Calculated properties

PET-OMat-S (machine-learned potential) predicts that GdNi₂B₂C (space group I4/mmm) has a volume of 11.0 Å³ per atom.
Measurements on unstrained CdTe (cubic, F-43m) find a band gap of 1.44 eV (direct). GW (G0W0 from PBE) gives CdTe (+1% uniaxial deformation along [111]) a calculated smallest direct gap of 1.421 eV.
LDA gives ZrN (space group P63/mmc) (remark: doubtful) a mean Fermi velocity of 4.864 10⁵ m/s.
GGA-PBE gives a 2D form of Pt₃Te₂ (remark: doubtful) a density of states within about 0.2 eV of the Fermi level of 0.344 states/eV per atom.
GGA-PBEsol predicts that CrTi₃ZrN₅ (space group I4mm) ((001) in-plane biaxial strain of -1.6%) has a lattice constant a of 2.984 Å, a lattice constant c of 21.39 Å, a density of 6.222 g/cm³, a mean distance to the nearest neighbour of 2.059 Å, a shortest distance from Ti to its first shell of neighbours of 2.002 Å and a longest distance from Ti to its first shell of neighbours of 2.277 Å.
GGA-PBEsol gives Fe₃Sn (space group Pm3̄m) (using the Fe₃Ga cell parameters) a mean distance to the nearest neighbour of 2.558 Å and a mean distance from the Sn site to its 12 nearest neighbours of 2.558 Å.
LDA gives SbB2N3 (space group R32) (on the lattice of AlB2N3) a density of states within about 0.4 eV of the Fermi level of 0.080 states/eV per atom.
optB88-vdW gives Mg₃ZnO₄ (space group P4/mmm) a volume of 9.7 Å³ per atom.
MACE-MPA-0 (machine-learned potential) gives YIn₂GaO₆ (space group R3) a formation energy of -2.23 eV per atom.
GGA-PBEsol gives Rh₂CuAl₅ (space group Pm) a volume of 14.0 Å³ per atom.
LDA gives CrFeCoCu (space group F4̄3m) (remark: doubtful: the cells may be in different spin or electronic states, so their differences needn't come from the stated change) a volume of 10.7 Å³ per atom.
GGA-PBEsol predicts that LiAgF₂ (space group R3̄m) has a volume of 11.7 Å³ per atom.
GGA-PBE predicts that LiGaIr₄O₈ (space group F4̄3m) (using the LiInIr₄O₈ cell parameters) (remark: doubtful) has a density of states within about 0.4 eV of the Fermi level of 0.381 states/eV per atom.
In the lab, CdSe (P63mc) shows a shear modulus of 15 GPa (polycrystal, 298 K), a Young's modulus of 42 GPa and a Poisson's ratio of 0.38 (polycrystal, 295 K, from pulse-echo speeds of sound). MACE-MPA-0 (machine-learned potential) gives CdSe (space group Fm3̄m) a shear modulus (Hill average) of 26.28 GPa, a Young's modulus (Hill average) of 68.32 GPa, an elastic constant C11 of 97.04 GPa, an elastic constant C12 of 36.89 GPa, an elastic constant C44 of 24.01 GPa and a Poisson's ratio (Hill average) of 0.300.
revPBE gives chalcopyrite ZnSnAs2 (space group I-42d) (at 1.5 GPa) a lowest optical phonon at the zone centre (negative if imaginary) of 61.15 cm⁻¹.
GGA-PBE predicts that Ti₃SeS₂ (space group P6̄m2) (-0.5% uniaxial deformation along [0001]) has a lattice constant a of 3.322 Å, a lattice constant c of 9.799 Å, a density of 5.084 g/cm³, a mean distance to the nearest neighbour of 2.500 Å, a shortest distance from S to its first shell of neighbours of 2.481 Å and a longest distance from S to its first shell of neighbours of 2.493 Å.